Computed values

compound & space group & case & expt. & method & result \\
\hline
NbPt$_{2}$ & Immm, No. 71 & under uniaxial strain of +2% in the [010] direction & NbPt2 (Immm): a = 2.801, b = 3.951, c = 8.459 Å (diffraction, on the paper's own axes) & DFT (r2SCAN) & unit-cell edge length a 2.787 Å; lattice parameter b 4.050 Å; unit cell dimension c 8.449 Å; ρ 16.82 g/cc; ⟨d$_{NN}$⟩ 2.787 Å; shortest Nb–X distance (X in the first shell) 2.787 Å \\
Sr2ZnO2Br2 & C2/m & - & - & DFT (r2SCAN) & unit-cell edge length a 11.50 Å; lattice parameter b 4.016 Å; unit cell dimension c 7.864 Å; ρ 4.669 g/cc; ⟨d$_{NN}$⟩ 2.365 Å; interaxial angle β in the conventional cell 122.1 ° \\
LuZrTi2P2 & I4mm & -1.5% biaxial strain in the (001) plane & - & DFT (r2SCAN) & unit-cell edge length a 3.689 Å; unit cell dimension c 14.73 Å; ρ 7.019 g/cc; ⟨d$_{NN}$⟩ 2.651 Å; shortest Ti–X distance (X in the first shell) 2.609 Å; first-shell Ti bond distance (max.) 2.635 Å \\
CTiV & Cmmm, No. 65 & - & - & DFT (r2SCAN) & unit-cell edge length a 6.662 Å; lattice parameter b 7.132 Å; unit cell dimension c 3.032 Å; ρ 5.109 g/cc; ⟨d$_{NN}$⟩ 2.036 Å \\